First-principles data

| Formula | Symmetry | Case | Theory | Result | measured |
|---|---|---|---|---|---|
| rhombohedral NbY2KO6 | R3 | - | r2SCAN | formation enthalpy -3.26 eV atom⁻¹ | - |
| full-Heusler AlFeCo2 | - | -1% (001) biaxial strain | HSE06 | mean density of states in a window of roughly ±0.2 eV centred on E_F 0.286 states/eV per atom; spin polarisation near the Fermi level -1.28 %; highest spin moment of any atom 3.165 μB; elastic strain energy 1.359 meV per atom; average of the two in-plane principal stresses (tension taken as positive) -2.629 GPa | CoFe0.5Al0.5 (Pm-3m): ordered moment 2.68 μB (film, 10 nm, for Fe, 300 K, XMCD sum rules) |
| rhombohedral AuLaO2 | R-3m | +1.5% (0001) biaxial strain | LDA | minimum optical phonon frequency ω_min at the Γ point (imaginary modes negative) 81.73 cm^-1 | - |
| ZrSiNbN3 | P3m1 | - | PBEsol+DMFT | largest paramagnetic-state d-shell local moment at long times 0.099 μB; max. instantaneous d moment 1.613 μB; quasiparticle mass enhancement 1.058 | - |
| tetragonal CuAu4 | I4/mmm | - | HSE12 | mean density of states in a window of roughly ±0.2 eV centred on E_F 0.200 states/eV per atom | - |
| trigonal In3Ni2 | P-3m1 | -1% (11-20) biaxial strain | r2SCAN | lattice strain perpendicular to the (11-20) planes 0.866 % | - |
| tetragonal NbLa2AsO8 | I-4m2 | +2% (100) biaxial strain | PBEsol | V/N 16.0 A^3/atom | - |
| orthorhombic InCs3P2 | Ibam | - | PBEsol | formation enthalpy -0.40 eV atom⁻¹ | - |